{"compound": "hexagonal NbSe2", "space_group": "P63/mmc, hexagonal", "system": "pressure: 3 GPa", "method": "PBE+D3(BJ)", "near-Fermi-level density of states (DOS, window half-width ≈ 0.2 eV) [states/eV per atom]": 0.801, "Drude ħω_p (rms average over x, y and z) [eV]": 3.205, "intraband plasma energy for polarisation parallel to the basal plane [eV]": 3.692, "intraband plasma frequency ω_p (E ∥ c) [eV]": 1.886, "ρ_0λ averaged over transport directions [10⁻¹⁶ Ω m²]": 15.11, "basal-plane ρλ [10⁻¹⁶ Ω m²]": 11.54, "experimental value": "NbSe2 (P63/mmc): plasma energy = 2.71 eV (in the basal plane, from the integrated optical conductivity, on a single crystal), plasma energy = 1.21 eV (along c, from the integrated optical conductivity, on a single crystal); NbSe2 (P63/mmc) at ambient pressure: plasma energy = 1.21 eV (along c, conductivity sum rule to 8)"}
{"compound": "hexagonal CdHg2", "space_group": "P6/mmm, hexagonal", "method": "rVV10", "near-Fermi-level density of states (DOS, window half-width ≈ 0.2 eV) [states/eV per atom]": 0.325}
{"compound": "tetragonal WSO6", "space_group": "P4mm, tetragonal", "method": "revTPSS", "average volume per atom [Å³ per atom]": 12}
{"compound": "tetragonal In2PAs", "space_group": "P-4m2, tetragonal", "system": "uniaxial [001] strain of +0.75%", "method": "DFT-LDA", "total energy per atom referenced to zero strain [meV/atom]": 0.261, "applied uniaxial stress (σ > 0 for tension) [GPa]": 0.418}
{"compound": "orthorhombic IrCu5Al6", "space_group": "Pmmm, orthorhombic", "method": "DFT (PBE)", "average volume per atom [Å³ per atom]": 13}
{"compound": "monoclinic PtCu3", "space_group": "C2/m, monoclinic", "method": "MS2", "computed band gap [eV]": 0.0, "experimental value": "PtCu3 (disordered fcc (A1), Fm-3m): band gap = 0 eV (metallic, no gap)"}
{"compound": "tetragonal Fe2CoMn", "space_group": "P4/mmm, tetragonal", "method": "DFT (PBE)", "near-Fermi-level density of states (DOS, window half-width ≈ 0.2 eV) [states/eV per atom]": 0.967, "mean Fermi speed [10⁵ m/s]": 2.126, "spin polarisation near the Fermi level [%]": 22.27, "largest on-site spin moment [Bohr magnetons]": 2.412}
{"compound": "trigonal HfCrC", "space_group": "P3m1, trigonal", "system": "in the HfMoC lattice", "method": "DFT-LDA", "magnetic moment per atom [Bohr magnetons per atom]": 0.2}